Calculated properties

Compound; Symmetry; Case; experiment; Method; Remark; Result
MoSe₄Ta; P2/m; at 0.5 GPa; -; rev-vdW-DF2; -; density of states within about 0.2 eV of the Fermi level 0.535 states/eV per atom
BiSbTe3; Cm; Cm order with 41% unlike pairs; -; PET-OMat-S+D3(BJ) (machine-learned potential); -; formation energy -0.18 eV per atom
N₃NbV₂; P6̄; +2.25% biaxial strain in the (0001) plane; -; rSCAN; -; "density of states within about 0.2 eV of the Fermi level 0.256 states/eV per atom; energy relative to the unstrained cell 20.47 meV/atom; mean in-plane stress, positive in tension 14.53 GPa"
InGa2AlSb4; R3m; -; -; PET-MAD-S 1.6 (machine-learned potential); -; "elastic constant C44 22.72 GPa; Poisson's ratio (Hill average) 0.271; Vickers hardness (empirical estimate) 3.826 GPa; longitudinal speed of sound in a polycrystal 3.929 km/s; transverse speed of sound in a polycrystal 2.204 km/s; elastic Debye temperature 233.5 K"
AgCo; P3m1; -1.5% biaxial strain in the (0001) plane, other dimensions held; -; PBEsol; -; magnetic moment 0.84 μB per atom
NTa; P6₃/mmc; -; volume 9.89 Å³/atom (diffraction); PBE; -; volume 10.9 Å³ per atom
P₂Zr; P6/mmm; -; -; LDA; -; density of states within about 0.2 eV of the Fermi level 0.615 states/eV per atom
BaAlGeH; P3m1; on the lattice of SrAlGeH; -; RPBE; -; calculated band gap 0.77 eV
TaMo5N6; C2/m; at 4 GPa; -; PBEsol; -; volume 9.8 Å³ per atom
DyNbS₄; I4̄m2; at 2 GPa; -; PBEsol; -; "spin polarisation near the Fermi level -92.61 %; largest spin moment on one atom 4.789 μB"
C₄Co₁₃Zr₄; Cmmm; -; -; PBE; -; largest spin moment on one atom 0.830 μB
HY; -; freestanding sheet; -; r2SCAN; -; density of states within about 0.2 eV of the Fermi level 0.985 states/eV per atom
HfO₆Pb₂Ti; Pmm2; -2% uniaxial strain along [010]; -; PBE; -; calculated band gap 2.24 eV
Cl₄ITl₅; P4/mmm; -; -; PBE; -; hole mass (harmonic mean over directions) 0.775 m_e
C₂Ge₃Si₃Ta₂; R3m; -; -; SCAN; doubtful: it includes the strain energy of another functional's geometry; formation energy 0.37 eV per atom
In2GaAlP2As2; Cm; -; -; PBE; -; formation energy -0.32 eV per atom
GaAlAs2; P3m1; -2% biaxial strain in the (0001) plane; -; PBEsol; -; calculated band gap 0.88 eV
cubic perovskite Br₃CsSn; -; -; -; PBE; -; volume 41.3 Å³ per atom
Mg2CdZn2O5; R3m; -; -; PBEsol; -; formation energy -1.85 eV per atom
alpha-PbO; P4/nmm; -; volume 19.83 Å³/atom (295 K, diffraction); MACE-MPA-0+D3(BJ) (machine-learned potential); -; volume 20.9 Å³ per atom
C₂SiTaTi₂; P6₃mc; -; -; PET-MAD-S 1.6 (machine-learned potential); -; lowest optical phonon at the zone centre (negative if imaginary) 61.32 cm⁻¹
rock-salt GaP; Fm3̄m; -; GaP (F-43m): shear modulus 56.5 GPa, Young's modulus 142 GPa; PBE; -; "density of states within about 0.2 eV of the Fermi level 0.554 states/eV per atom; mean Fermi velocity 8.047 10⁵ m/s; shear modulus (Hill average) 31.12 GPa; Young's modulus (Hill average) 83.51 GPa; energy relative to the Pa-3 structure 238.5 meV/atom"
In2PAs; P3m1; -; -; PBEsol+D3(BJ); without LO-TO splitting; highest zone-center phonon 317 cm⁻¹
GeHfO₄; Cmmm; -; -; r2SCAN; -; electron effective mass 0.37 electron masses
MoReS₂Se₂; Cm; -; -; PBE+D3(BJ); -; "lattice constant a 25.46 Å; lattice constant b 3.171 Å; lattice constant c 5.542 Å; density 7.652 g/cm³; mean distance to the nearest neighbour 2.426 Å; β of the conventional cell 102.1 °"
Al4As3Sb; Amm2; on the lattice of Ga4As3Sb; -; GFN1-xTB (tight binding); -; bulk modulus 35 GPa
Mo3CrCN3; Pm; -; -; PBEsol; -; "lattice constant a 5.507 Å; lattice constant b 2.821 Å; lattice constant c 5.580 Å; density 8.642 g/cm³; mean distance to the nearest neighbour 2.102 Å; β of the conventional cell 119.2 °"
wurtzite InAs; P63mc; -; -; LDA; -; lowest optical phonon at the zone centre (negative if imaginary) 39.96 cm⁻¹
RuSiZr; P6̄2m; at 3 GPa; -; r2SCAN; -; density of states within about 0.2 eV of the Fermi level 0.400 states/eV per atom
RbPbI2Br; Pmmm; -; -; PBEsol; doubtful; electron effective mass 0.49 electron masses
Mg4ZnO5; I4/mmm; -; -; rigid-ion Morse (force field); -; volume 9.4 Å³ per atom
Ge₅Si₃; Cm; -3% uniaxial strain along [010]; -; PBE; -; longest distance from Si to its first shell of neighbours 2.454 Å